- SiGe (#187), (0001) slab, 19.4 Å slab, dangling bonds saturated with H: SCAN VBM depth below vacuum 4.45 eV
- MoSeTe (C2/m), sheet, 2 layers: rev-vdW-DF2 CBM depth below vacuum 4.19 eV
- Fe4Co (#166), (0001) slab, 4.1 Å thick film: PBE D(E) averaged from about 0.2 eV below to about 0.2 eV above E_F 0.852 states/eV per atom, spin polarization near E_F -71.01 %, highest spin magnetic moment among all atomic sites 2.890 μ_B
- VSiC2 (#156), neutral Si on the C site (next to 4 V), supercell of 32 atoms: PBE (remark: doubtful: the average over energy may be far from the value at the Fermi level itself, and can even change the other way) D(E) averaged from about 0.4 eV below to about 0.4 eV above E_F 0.443 states/eV per atom
- beta-Si3N4 (#176), neutral N monovacancy (site 1 of 2), N-rich limit, 28-atom supercell: LDA (remark: doubtful: it includes the strain energy of another functional's geometry) E_f 6.50 eV
- NiO (#225), (001) slab, 8.4 Å thick film: revPBE (remark: not the ground state; doubtful) net magnetization 0.91 Bohr magnetons per atom
- α-PbO2-type TiO2: r2SCAN volume 10.3 Å³ per atom; vs observed: TiO2 (P42/mnm): volume = 10.41 Å³/atom (diffraction)
- CoNi2Cu (#99), (110) slab, 3.5 Å thick film: PET-OMat-S (machine-learned potential) surface formation energy 2.18 J/m^2
- WS2 (#194), 2D sheet, 1L: PBE+D3(BJ) VBM depth below vacuum 5.69 eV; vs observed: WS2 (R3m): ionisation energy = 5.74 eV (film, 1 layer)
- Cs2Pb2Cl3I3 (#47): PBEsol E_form -1.34 eV atom⁻¹
- HfMoP (#189), (10-10) slab, 12.0 Å thick film: PBE mean NN distance 2.559 Å, height difference between the highest and lowest nuclei in the film 10.46 Å, shortest interatomic distance d_min 2.421 Å
- TiWN2 (#187), C-for-N substitution, C doping level: 12.5%: PBEsol D(E) averaged from about 0.4 eV below to about 0.4 eV above E_F 0.300 states/eV per atom
- GeS, Sb-for-Ge substitution in a sheet, Sb doping level: 12.5%: HSE03 computed largest energy gap near the Fermi level 0.733 eV, computed gap between the highest occupied and lowest unoccupied levels 0.000 eV
- SnPbGe2 (P3m1): PBE E_form 0.16 eV atom⁻¹
- Y3TaO7 (Cmcm): PBEsol computed E_gap 3.43 eV
- Pb2SSe (P4mm), (110) surface, 12.3 Å film: PBE VBM depth below vacuum 4.52 eV
- chalcopyrite CuInSe2 (I-42d), Sn substituting for In, 1 in 8: r2SCAN+rVV10 substitution energy E_sub 1.28 eV
- In3GaP2As2 (#8): PET-OMat-S (machine-learned potential) volume 26.5 Å³ per atom
- HfOS (#198), (001) slab, 11.3 Å thick film: PBEsol surface formation energy 1.65 J/m^2
- MoH (#131), F-for-H substitution, F doping level: 25%: PBE D(E) averaged from about 0.4 eV below to about 0.4 eV above E_F 0.511 states/eV per atom
- GeAsSe (#52), 2D sheet, 1L: PBEsol+D3(BJ) VBM depth below vacuum 5.43 eV
- 2H beta-GaSe: PBEsol+D3(BJ) computed E_gap 0.86 eV; vs observed: band gap = 2.0 eV
- GeSiO4 (Pmn21), (100) surface, 8.3 Å film: PBE+D3 CBM depth below vacuum 5.67 eV
- TaNbSb2O10 (#1): MACE-MPA-0 (machine-learned potential) volume 12.3 Å³ per atom
- PbS2 (#72), with +1% equibiaxial strain applied parallel to (100): PBEsol a-axis lattice constant 5.995 Å, b lattice parameter 6.131 Å, unit-cell parameter c 7.536 Å
- K3NaTe2 (#115): PBE volume 42.9 Å³ per atom
- KRbWCl6 (F-43m), V substituting for W, 1 in 4: PBEsol a-axis lattice constant 9.796 Å, mean distance between the dopant and its 6 nearest neighbours 2.357 Å, volume change per atom 0.996 %
- RbKW2O6 (Fm-3m): r2SCAN D(E) averaged from about 0.4 eV below to about 0.4 eV above E_F 0.203 states/eV per atom
- Ga4N3As (#38): PBEsol a-axis lattice constant 3.350 Å, b lattice parameter 6.865 Å, unit-cell parameter c 9.678 Å, ρ 5.907 g/cc, mean NN distance 2.024 Å, mean N–neighbor distance (4 nearest neighbors) 2.024 Å
- Ta2O5 (#65), (010) slab, 13.0 Å thick film: HSE06@PBE CBM depth below vacuum 3.98 eV; vs observed: Ta2O5 (phase not stated): electron affinity = 3.3 eV
- Sb3TeSe2 (#164): PBE+D3(BJ) computed gap between the highest occupied and lowest unoccupied levels 0.000 eV
- LaRu2P2 (#139): PBEsol D(E) averaged from about 0.2 eV below to about 0.2 eV above E_F 0.494 states/eV per atom